Computed values

| Formula | Space group | Method | Calculated E$_g$ [eV] | experiment |
|---|---|---|---|---|
| cubic CsRb$_2$Rh | Fm$\bar{3}$m | HSE06 | 0.67 | - |
| rhombohedral Te$_4$Y$_3$ | R$\bar{3}$m | PBE | 0.00 | - |
| orthorhombic Ca$_2$CdP$_2$ | Cmc2$_1$ | HSE06 | 1.98 | optical gap 1.98 eV (at an unstated temperature, by optical measurements) |
| trigonal Ca$_3$Mg$_3$N$_4$ | P3m1 | DD-RSH-CAM | 2.58 | - |
| Li5MnN4 | Pmmn | PBE | 0.99 | - |
| monoclinic Ba$_2$O$_6$SrW | C2 | HSEsol | 3.25 | - |
| monoclinic O$_6$Pb$_2$TcTi | Pm | r²SCAN | 1.05 | - |
| hexagonal NTc | P6$_3$/mmc | r²SCAN | 0.00 | - |
| monoclinic AgAl$_2$Cl$_7$ | C2 | HSE06 | 5.02 | - |
| tetragonal I$_2$Li$_2$SnTe | I4/mmm | HSE06 | 0.52 | - |
| rhombohedral GeK$_2$Lu$_2$Se$_5$ | R3m | HSE06 | 2.28 | - |
| cubic CrF$_6$KPd | F$\bar{4}$3m | r²SCAN | 1.33 | - |
| orthorhombic BiCsSn | Imm2 | PBE0 | 1.68 | - |
| Li2Sr2BN3 | P-6m2 | r²SCAN | 1.84 | - |
| LaInS3 | Pnma | r2SCANh | 1.89 | - |
| monoclinic Cl$_3$GeRb | P2$_1$/m | HSEsol | 4.51 | optical gap 3.9 eV (powder, UV-visible absorption edge) |